Simulation summary

AgO3Os in F-43m; DFT-r2SCAN; atomic volume: 13.2 A^3/atom
Al3Ga5O14Pd in R3, (10-14) surface plane; DFT-r2SCAN (remark: may be polar); surface energy per unit area: 1.41 J m⁻²
S5TeW3 in R3m; DFT-r2SCAN; net magnetic moment μ: 0.00 μB/atom
Rb2Sc6Te9 in P63/mcm; r²SCAN+rVV10; atomic volume: 32.5 A^3/atom
CrIn28Mg3N32 in P3m1, (01-11) surface plane, spin-restricted; DFT-r2SCAN; surface energy per unit area: 1.65 J m⁻²
Cd2Se3Zn in Cc; the study of doping limits (r²SCAN, against HSE06's band edges); p-type Fermi level limit above Ev: -0.22 eV; n-type Fermi-level limit below EC: -0.76 eV
Ac11RaSb4Te8 in P4/mmm; r²SCAN+rVV10; atomic volume: 38.3 A^3/atom
Ba4F23Nb3 in Cc, (1 3 0) surface plane; DFT-r2SCAN (remark: perhaps lowered by a distortion); surface energy per unit area: 0.47 J m⁻²
Al6C6Ca2Sr in P-31m, (2-1-11) surface plane; PET-MAD; non-dissociative H2O adsorption energy for structures optimised and evaluated with a machine-learning interatomic potential: -0.88 eV
AlCuSe4Si in I-4; DFT-r2SCAN; G-modulus: 27 GPa; modulus of elasticity: 67 GPa
cubic NiP2 in Pa-3, temperature: 1600; PET-MAD; max(αa, αb, αc) − min(αa, αb, αc) for 300–1600 K (MD, universal ML potential): 0.0 ppm/°C
ordered Hf0.5Zr0.5O2 in P21/c; DFT-HSE06; calculated minimum direct energy gap: 5.31 eV
AgAl4 in R-3m, (0001) surface, another cut; DFT-r2SCAN; surface energy per unit area: 1.02 J m⁻²
GeNiO3 in R-3, (0001) surface plane; r²SCAN+U; surface energy per unit area: 1.05 J m⁻²
Ti2TcFe in Fm-3m; DFT-r2SCAN; atomic volume: 13.9 A^3/atom
cubic perovskite NbO3Rb; r²SCAN+rVV10; G-modulus: 130 GPa; modulus of elasticity: 320 GPa
TlBiO3 in Pcca; DFT-HSE06; calculated band gap: 1.75 eV
Cd11Hg9S16Te4 in P-4; r²SCAN+rVV10; net magnetic moment μ: 0.00 μB/atom
Ta7B2C6 in P-3m1; DFT-r2SCAN; enthalpy of formation: -0.69 eV/atom
BiCeHf6O32Si8 in I-42m; DFT-r2SCAN; atomic volume: 11.2 A^3/atom
CHf2N2Sc in Pmma; DFT-r2SCAN; net magnetic moment μ: 0.00 μB/atom
LaPd2 in P-62m; DFT-r2SCAN; enthalpy of formation: -0.81 eV/atom
LiO3Ru in C2/c; DFT-r2SCAN; density: 4.71 g cm⁻³; energy relative to the most stable decomposition products: 25 meV/atom; cohesive energy of the solid: 4.73 eV/atom
AlFeZr in Imma; DFT-r2SCAN; G-modulus: 86 GPa; modulus of elasticity: 208 GPa
BiF5 in Cmc21; HSE06+D3; enthalpy of formation: -1.68 eV/atom
B2GeOs5Ta2 in P4/mbm; DFT-r2SCAN; net magnetic moment μ: 0.00 μB/atom
alpha-SV3; DFT-r2SCAN; net magnetic moment μ: 0.00 μB/atom
AlCuNi2 in P4/mmm; DFT-r2SCAN; enthalpy of formation: -0.37 eV/atom; vs experiment: AlCuNi2 (alloy, Pm-3m): formation enthalpy -0.4032 eV/atom (high-temperature direct reaction calorimetry)
ordered Mg0.75Zn0.25S in Pmn21, (0 1 0) surface plane; DFT-r2SCAN; surface energy per unit area: 0.55 J m⁻²
Sr5Bi3 in P63/mcm; r²SCAN+rVV10; atomic volume: 37.9 A^3/atom
YMo15C8 in P1; DFT-r2SCAN; density: 8.79 g cm⁻³; energy relative to the most stable decomposition products: 55 meV/atom; cohesive energy of the solid: 6.35 eV/atom; electronic DOS g(EF): 0.50 per eV per atom
Br2CY2 in R-3m; DFT-HSE06; calculated minimum direct energy gap: 1.66 eV; calculated SOC-corrected band gap: 1.53 eV